{"compound": "ZrMoN2", "space_group": "P-3m1", "method": "r²SCAN+D3(BJ)", "energy of formation [eV/atom]": -1.00}
{"compound": "Zr2SiPb", "space_group": "Pmn2_1", "method": "PBE+rVV10L", "energy of formation [eV/atom]": -0.41}
{"compound": "ScPb2NbO6", "space_group": "Pmm2", "method": "DFT (PBEsol)", "energy of formation [eV/atom]": -2.38}
{"compound": "HfTiO4", "space_group": "R-3m", "measured": "HfTiO4 (orthorhombic alpha-PbO2 type, disordered, Pbcn): formation enthalpy = -2034 kJ/mol (powder, 298 K, oxide-melt solution calorimetry with tabulated oxide enthalpies)", "method": "DFT (PBEsol)", "energy of formation [eV/atom]": -3.21}